Simulation summary

* Sn<sub>4</sub>Hg<sub>2</sub>Se<sub>3</sub>Te<sub>3</sub> in Pm, no. 6: HSE06 theoretical band gap 0.82 eV
* Sn<sub>4</sub>GeSSe<sub>9</sub> in Cm, no. 8: HSE06+D3(BJ) theoretical band gap 1.00 eV
* ordered ZrSe<sub>0.5</sub>Te<sub>1.5</sub> in P-3m1, no. 164: HSE06+D3(BJ) theoretical band gap 0.00 eV
* Ta<sub>6</sub>NbCo<sub>6</sub> intermetallic in R-3m, no. 166, (10-11) face, 8.4 Å thick: HSEsol theoretical band gap 0.00 eV
* CaNiIn<sub>4</sub> intermetallic in Cmcm, no. 63, (110) face, 12.7 Å thick: HISS theoretical band gap 0.00 eV
* Zn5Pb3Si4 in P-43m: rSCAN theoretical band gap 0.00 eV
* MoCr in Fd-3m, (311) surface, 3.6 Å film: HSE06 (remark: doubtful) theoretical band gap 0.00 eV
* Y2Cu6Al in P-3m1, (10-10) surface, 13.9 Å film: HSE06 theoretical band gap 0.00 eV
* BaAg<sub>4</sub>As<sub>2</sub> (barium silver arsenide) in P4<sub>2</sub>/mnm, no. 136, (001) face, 10.7 Å thick: r²SCAN+SOC theoretical band gap 0.00 eV
* Co<sub>5</sub>NiAl<sub>6</sub> intermetallic in P2/m, no. 10, (100) face, 6.0 Å thick: r²SCAN theoretical band gap 0.00 eV
* In2PAs in Pmn21: revTPSS (remark: doubtful: the gap is so narrow that the bands may be crossed or inverted) theoretical band gap 0.11 eV
* ZrMoHfTaC<sub>2</sub>N<sub>2</sub> in C2/m, no. 12: optPBE-vdW theoretical band gap 0.00 eV
* cubic BAs: r²SCAN theoretical band gap 1.38 eV; vs expt.: band gap = 1.82 eV (cubic (zinc blende), single crystal, 300 K, UV-visible absorption)
* AlSiP<sub>3</sub> in Pnma, no. 62, (001) face, 6.1 Å thick: HSE06 theoretical band gap 1.87 eV
* gamma-InSe: GW (G0W0@r²SCAN) theoretical band gap 1.38 eV; vs expt.: band gap = 1.32 eV (rhombohedral, indirect)
* SrPdRuGe<sub>2</sub> (strontium palladium ruthenium germanide) in I-4m2, no. 119, (100) face, 4.2 Å thick: r²SCAN+SOC theoretical band gap 0.00 eV